Computed values

compound  symmetry  system  experiment  theory  remark  result
Sr$_{2}$MnSnO$_{6}$  #87  on the lattice of Sr2TiSnO6  -  DFT-PBEsol  -  total magnetic moment per atom 0.30 μB/atom
BaGa2H6  R3m  -  -  rVV10  -  formation energy per atom -0.10 eV/atom
Ca3AuN  Pm-3m  -  -  optB86b-vdW  -  formation energy per atom -0.87 eV/atom
stannite copper zinc germanium selenide  -  +2% biaxial strain in the (001) plane, other dimensions held  -  MACE-MPA-0 (machine-learned potential)  -  minimum optical phonon frequency ω$_{min}$ at the Γ point (imaginary modes negative) 63.63 1/cm
Sr$_{2}$MgBi$_{2}$  #36  -  -  DFT (LDA)  doubtful: it includes the strain energy of another functional's geometry  formation energy per atom -0.84 eV/atom
SeO2  Pmc21  +3% uniaxial strain along [010], other dimensions held  -  DFT (LDA)  -  theoretical minimum direct band gap 4.017 eV
zinc-blende manganese(II) oxide  -  -  MnO (Fm-3m): volume 10.99 Å³/atom (diffraction)  rigid-ion Morse (force field)  -  average volume per atom 14.0 Å^3/atom
Mn$_{2}$ZnGaGe$_{2}$  #63  -  -  DFT-PBEsol  -  total magnetic moment per atom 0.64 μB/atom
ZrV$_{4}$W  #216  at 9 GPa  -  DFT-r2SCAN  -  average volume per atom 14.5 Å^3/atom
In6Si5  R-3c  -  -  DFT-PBEsol  doubtful: the gap is so narrow that the bands may be crossed or inverted  theoretical minimum direct band gap 0.193 eV
ordered Cs$_{0.5}$K$_{0.5}$AuF$_{4}$  #44  on the lattice of CsRbAu2F8  -  DFT-HSE06  -  theoretical minimum direct band gap 4.967 eV
Cu$_{2}$MnZrSe$_{4}$  #42  -  -  DFT-PBEsol  doubtful  direction-averaged hole mass m$_{h}$ (harmonic mean) 0.895 m_e